First-principles data

Compound, Space group, System, Theory, Remark, Result, measured
MgHg₂Se₃, Imm2, temperature: 300, HSE, -, HSE06 lattice thermal conductivity κ_lat in the c direction at 300 K from the phonon Boltzmann equation 1.29 W/mK, -
Cu₂AlBS₄, I-4, -, r²SCAN, -, "r2SCAN phonon thermal conductivity in the a direction at 300 K from Boltzmann transport theory 6.60 W/mK; phonon thermal conductivity along b at 300 K from r²SCAN Boltzmann transport calculations 6.60 W/mK; lattice thermal conductivity κL in the c direction at 300 K from the phonon BTE with the r2SCAN functional 8.01 W/mK; Λ50 at 300 K (phonon BTE, r2SCAN) 176.0 nm; average LTC at 300 K excluding isotope scattering, from r2SCAN Boltzmann transport calculations 7.12 W/mK; 4-phonon to total scattering rate ratio for heat-carrying modes (phonon BTE, r2SCAN, 300 K) 10.5 %", -
Zr₃Ti₂Ga₃, P6₃/mcm, -, r2SCAN+DMFT at 600 K with a fixed double counting, with mostly assumed scattering, paramagnetic DMFT electronic thermal conductivity at 600 K 12.5 W/mK, -
MgZn₃Se₄, P-43m, "temperature: 300, mass of: Zn, mass: 112.4", "Boltzmann equation in r2SCAN+rVV10, with Zn's mass set to 112.4", -, "average lattice thermal conductivity at 300 K (BTE, r2SCAN) with the atomic mass of one element changed 8.87 W/mK; r2SCAN Boltzmann-transport lattice thermal conductivity κl along the best-conducting direction at 300 K after mass substitution on one element 8.87 W/mK; lattice thermal conductivity along the least conductive direction at 300 K (BTE, r2SCAN, one element's atomic mass modified) 8.87 W/mK; ratio of κph along the most conductive direction to that along the least conductive at 300 K with one element assigned a different mass (Boltzmann transport, r²SCAN meta-GGA) 1.00; direction-averaged κL at 300 K without isotope scattering (r2SCAN phonon BTE, modified atomic mass for one element) 9.22 W/mK; mean phonon Γ/ω at 300 K (r2SCAN BTE, atomic mass of one species altered) 1.20 %", -
anosovite-type tritantalum pentanitride, -, -, r²SCAN, -, formation energy from the elements -1.3 eV atom⁻¹, "formation enthalpy -849.8 kJ/mol (powder, high-temperature oxide melt drop solution calorimetry)"
Zr3Zn3O, Fd-3m, -, r2SCAN+rVV10, -, V/N 16 Å^3/atom, -
SrZrP₂, R-3m, "temperature: 300, mass of: Zr, mass: 178.5", "Boltzmann equation in r2SCAN, with Zr's mass set to 178.5", "without scattering by electrons; metallic, and in good metals electrons carry most of the heat; the lattice part leaves out scattering by electrons, so may be too high", "b-axis lattice thermal conductivity at 300 K (BTE, r2SCAN) with the atomic mass of one element changed 7.04 W/mK; lattice thermal conductivity along the c axis at 300 K (BTE, r2SCAN, one element's mass modified) 5.24 W/mK", -
CaPd₅Ge, P4/mmm, -, r²SCAN, -, magnetic moment per atom 0.0 μ_B/atom, -